DFT results

PET-MAD-S 1.6 (machine-learned potential) predicts that AlGa2PAs2 [P3m1, no. 156] (remark: without LO-TO splitting) has a highest optical phonon frequency at Γ of 403 1/cm.
MACE-MPA-0 (machine-learned potential) gives a free-standing 2D crystal of InGaSe2 (indium gallium selenide) (in-plane strain: +0.75%, biaxial) (remark: without LO-TO splitting) a highest optical phonon frequency at Γ of 246 1/cm.
PET-OMat-S (machine-learned potential) predicts that hcp Re [P63/mmc, no. 194] (remark: without LO-TO splitting) has a highest optical phonon frequency at Γ of 109 1/cm.
As measured, ZrS2 (1T trigonal, P-3m1) has a highest zone-centre phonon of 334 cm⁻¹ (300 K, micro-Raman spectroscopy). vdW-DF-cx predicts that ZrS2 (zirconium sulfide) [Fm-3m, no. 225] (remark: without LO-TO splitting) has a highest optical phonon frequency at Γ of 271 1/cm.
r2SCAN gives ZnSnN2 (zinc tin nitride) [R3m, no. 160] (at the lattice parameters of ZnGeN2) (remark: without LO-TO splitting) a highest optical phonon frequency at Γ of 753 1/cm.
When Si0.5Ge0.5 (diamond-type random alloy, Fd-3m) is measured, the highest zone-centre phonon is 490 cm⁻¹ (film, 300 K, Raman scattering). SevenNet-0 (machine-learned potential) gives SiGe [P1, no. 1] (pressure: 10 GPa) (remark: doubtful; without LO-TO splitting) a highest optical phonon frequency at Γ of 426 1/cm.
PET-OMAD-S (machine-learned potential) gives TeSe [P4/mmm, no. 123] (uniaxial strain ε = -1.5% along [110]) (remark: without LO-TO splitting) a highest optical phonon frequency at Γ of 147 1/cm.
In the lab, unstrained TiO2 (anatase, I41/amd) shows a highest zone-centre phonon of 639 cm⁻¹ (powder, Raman). LDA predicts that anatase TiO2 [I41/amd, no. 141] (-1% equibiaxial strain in (001)) (remark: without LO-TO splitting) has a highest optical phonon frequency at Γ of 669 1/cm.
PBEsol gives NiSi2 (nickel silicide) [Fm-3m, no. 225] (+5.4% [001]/[110] shear strain) (remark: without LO-TO splitting) a highest optical phonon frequency at Γ of 348 1/cm.
GFN1-xTB (tight binding) gives AlB4N5 [R3m, no. 160] (remark: without LO-TO splitting) a highest optical phonon frequency at Γ of 1129 1/cm.
PBE+D3(BJ) gives TaInS2Se2 [Pm, no. 6] (remark: without LO-TO splitting) a highest optical phonon frequency at Γ of 328 1/cm.
Experimentally, BP (F-43m) has a highest zone-centre phonon of 794 cm⁻¹ (zinc blende, 300 K, Raman scattering). LDA predicts that zincblende BP (remark: without LO-TO splitting) has a highest optical phonon frequency at Γ of 820 1/cm.
MACE-MPA-0 (machine-learned potential) gives θ-Ga2Cu (remark: without LO-TO splitting) a highest optical phonon frequency at Γ of 198 1/cm.
PBEsol predicts that TiNbGe2 (titanium niobium germanide) [Amm2, no. 38] (remark: without LO-TO splitting) has a highest optical phonon frequency at Γ of 315 1/cm.
r2SCAN predicts that a free-standing 2D crystal of GaSe (gallium selenide) (uniaxially strained by +0.5% along a shortest lattice vector) (remark: without LO-TO splitting) has a highest optical phonon frequency at Γ of 307 1/cm.
MEAM (force field) predicts that the Ni-Al compound NiAl2 [P-3m1, no. 164] (remark: without LO-TO splitting) has a highest optical phonon frequency at Γ of 314 1/cm.